Within r²SCAN, Ca2CdTe2S (Immm) (in the Ca2MgTe2S lattice) is found to have a theoretical smallest direct gap of 1.947 eV.
Within evGW@r²SCAN, B3NP2 (Imm2) (+1.2% uniaxial strain along [001]) is found to have a theoretical smallest direct gap of 2.217 eV.
Within rVV10, Ag3H2F (I4/mmm) is found to have a theoretical smallest direct gap of 0.631 eV.
potassium peroxide (C2/m) was studied in HISS, where its theoretical smallest direct gap equals 4.615 eV.
Within HSE03, Mg5S4Se (R3m) is found to have a theoretical smallest direct gap of 3.521 eV and a harmonic mean of the directional hole effective masses of 0.709 m0.
potassium aurate (Cmcm) (+1.5% biaxial strain parallel to (001), zero out-of-plane strain) was studied in HSE06, where its theoretical smallest direct gap equals 3.714 eV.
Mg4ZnO5 (R-3m) (at 3 gigapascals) was studied in HSE06, where its theoretical smallest direct gap equals 5.450 eV.
MgZn2O3 (I-4m2) (at 10 gigapascals) was studied in HSE06, where its theoretical smallest direct gap equals 3.363 eV. Experimentally, MgZn2O3 (alloy, P63mc) has a band gap of 3.99 eV (film, optical transmission).
BaMg5P4 (P-3m1) (uniaxial [1-100] strain of +0.75%) was studied in HSE06, where its theoretical smallest direct gap equals 2.215 eV.
Within SCAN+rVV10, yttrium niobate (Cmmm) is found to have a theoretical smallest direct gap of 2.875 eV. In the lab, YNbO4 (monoclinic fergusonite, C2/c) shows a band gap of 4.55 eV (powder, UV-vis diffuse reflectance).
lead sulphide (R3m) was studied in HSE06, where its theoretical smallest direct gap equals 2.432 eV. In experiments on PbS (rocksalt, Fm-3m), the smallest direct gap is 0.41 eV (300 K, direct).
GaAl3N4 (P3m1) was studied in LDA, where its theoretical smallest direct gap equals 3.420 eV. Experiment gives Al0.75Ga0.25N (alloy, wurtzite, P63mc) a band gap of 5.25 eV (film, 300 K, deep-UV photoluminescence).
Ca4SeTe3 (Cmmm) (uniaxial [010] strain of +3%) was studied in HSE12s, where its theoretical smallest direct gap equals 2.409 eV.
MgBeGe2P4 (I-4) (+2% biaxial strain parallel to (110), zero out-of-plane strain) was studied in HSE06, where its theoretical smallest direct gap equals 1.973 eV, its energy relative to the unstrained structure equals 9.416 meV atom⁻¹ and its mean in-plane stress σ∥ (positive = tensile) equals 3.685 GPa.
Within HSE06, ScInAl2N4 (P-4m2) (biaxially strained by +1.6% in the (001) plane) is found to have a theoretical smallest direct gap of 3.252 eV, an energy relative to the unstrained structure of 3.716 meV atom⁻¹ and a mean in-plane stress σ∥ (positive = tensile) of 2.956 GPa.
Within HSE06, CsPbInCl6 (P312) (uniaxial [11-20] strain of -1.6%) is found to have a theoretical smallest direct gap of 4.806 eV, an energy relative to the unstrained structure of 0.311 meV atom⁻¹ and an applied uniaxial stress (σ > 0 for tension) of -0.162 GPa.
Within r²SCAN, Tl2Se5 (I4/m) is found to have a theoretical smallest direct gap of 1.135 eV.
BaSrZnP2 (Cmc21) was studied in HSE06, where its theoretical smallest direct gap equals 1.478 eV.
Al2TeSSe (Cc) (in the Ga2TeSSe lattice) was studied in PBEsol+D3(BJ), where its theoretical smallest direct gap equals 2.111 eV.
γ-indium monoselenide (R3m) (shear strain of +2.25% between the [1-100] and [11-20] directions) was studied in evGW@r²SCAN, where its theoretical smallest direct gap equals 1.531 eV. Experiment gives unstrained InSe (rhombohedral, R3m) a smallest direct gap of 1.35 eV.
Within HSE06, BaCaLi2P2 (P-3m1) is found to have a theoretical smallest direct gap of 1.740 eV.
AgZn3InS5 (P1) (at 2 GPa) was studied in PBEsol, where its theoretical smallest direct gap equals 1.256 eV.
Sr4HfPbO8 (P2/m) (shear strain of +4.5% between the [001] and [010] directions) was studied in GW (G0W0@PBEsol), where its theoretical smallest direct gap equals 3.085 eV.
CuRhO2 (P6_3/mmc) was studied in HSE06, where its theoretical smallest direct gap equals 3.008 eV.
Within HSE06, MgPb2S3 (P3m1) is found to have a theoretical smallest direct gap of 1.999 eV.
Lu4Cu4O4SSe3 (P4mm) (on the lattice of La4Cu4O4SSe3) was studied in HSE06, where its theoretical smallest direct gap equals 1.660 eV.
Within HSE06, titanium(IV) nitride (C2/m) (in the Hf3N4 lattice) is found to have a theoretical smallest direct gap of 1.793 eV.
Within LDA, MgZn2S3 (P3m1) (at 0.5 GPa) is found to have a theoretical smallest direct gap of 2.484 eV.
YAlN2 (P3m1) (-1.5% biaxial strain parallel to (10-10), zero out-of-plane strain) was studied in vdW-DF-cx, where its theoretical smallest direct gap equals 2.541 eV.
Within PBEsol+U, MgZnSe2 (R-3m) is found to have a theoretical smallest direct gap of 0.756 eV.
Ba2ZrTiS6 (Fm-3m) was studied in HSE06, where its theoretical smallest direct gap equals 0.744 eV and its harmonic mean of the directional hole effective masses equals 0.558 m0.
Within HISS, Ca4N2HI (R-3m) is found to have a theoretical smallest direct gap of 3.696 eV.